Simulation summary

Crystal  Symmetry  Theory  Result  experimental value
HfAu₂  #139  HSEsol  volume per atom 17.9 Å3/atom  -
rock-salt tin telluride  #225  r²SCAN+rVV10  volume per atom 31.7 Å3/atom  volume = 31.11 Å³/atom (diffraction)
fcc palladium  -  vdW-DF3-opt2  aggregate shear modulus 47.8 GPa; polycrystalline elastic modulus E 132 GPa; Poisson coefficient ν in the isotropic approximation 0.380; elastic stiffness constant C11 218 GPa; elastic stiffness constant C12 166 GPa; elastic stiffness constant C13 166 GPa  shear modulus = 46.15 GPa (cubic, 298 K), Young's modulus = 123 GPa (fcc), Poisson's ratio = 0.374, C11 = 234.1 GPa (0 K, adiabatic), C12 = 176.1 GPa (fcc)
orthorhombic CaZrO3  Pnma  r²SCAN+D3  aggregate shear modulus 94.7 GPa; polycrystalline elastic modulus E 239 GPa; Poisson coefficient ν in the isotropic approximation 0.261; elastic stiffness constant C11 318 GPa; elastic stiffness constant C12 93.1 GPa; elastic stiffness constant C13 122 GPa  Young's modulus = 180 GPa (ceramic)